a monoclinic CoAl(001) slab [C2/m] (film thickness 15.5 Å) was studied in PBEsol (remark: doubtful), where its density of states within about 0.2 eV of the Fermi level equals 0.834 states/eV per atom and its spin polarisation near the Fermi level equals -21.00 %.
A sheet of NbMoReS6 [Cm] (1 layer) was studied in PBE, where its hole mass (harmonic mean over directions) equals 3.490 m_e.
Within MACE-MPA-0+D3(BJ) (machine-learned potential), HfZrBr6Cl2 [P1] is found to have an energy of formation of -1.80 eV per atom.
a monoclinic Mg3Zn2O5(100) slab [C2/m] (film thickness 12.9 Å) was studied in PBE, where its work function equals 5.27 eV.
Within r²SCAN, a rhombohedral Sc2O3(0001) slab [R-3c] (film thickness 7.2 Å) is found to have a surface energy of 1.38 J/m².
Within PBE, monoclinic AlIn2Ga3P6 [Cm] (remark: doubtful: it includes the strain energy of another functional's geometry) is found to have an energy of mixing from InGaP2 and AlGaP2 in the Cm structure of 10.85 meV/atom.
Within PBEsol, Pb substituting for Al (site 2 of 5) in CuAl7 [P2/m] (1 in 28) is found to have a substitution energy of 1.43 eV.
Sb replacing Sn in kesterite-type Cu2ZnSnS4 (1 out of 4) was studied in MACE-MPA-0 (machine-learned potential), where its substitution energy equals 1.10 eV.
a tetragonal BaFe2S4(100) slab [I4/m] (film thickness 7.3 Å) was studied in r²SCAN (remark: doubtful), where its calculated band gap equals 0.00 eV.
Within revPBE, hcp Pd [P63/mmc] is found to have a density of states within about 0.2 eV of the Fermi level of 2.462 states/eV per atom and a mean Fermi velocity of 2.122 10⁵ m/s.
Within PBE, an orthorhombic Hg3Se2Te(010) slab [Imm2] (film thickness 6.8 Å) is found to have an electron affinity of 4.62 eV.
a cubic InP(110) slab [F-43m] (film thickness 10.4 Å) was studied in PBE, where its ionization potential equals 5.18 eV. In the lab, it shows an ionisation energy of 5.85 eV ((110) face, photoemission).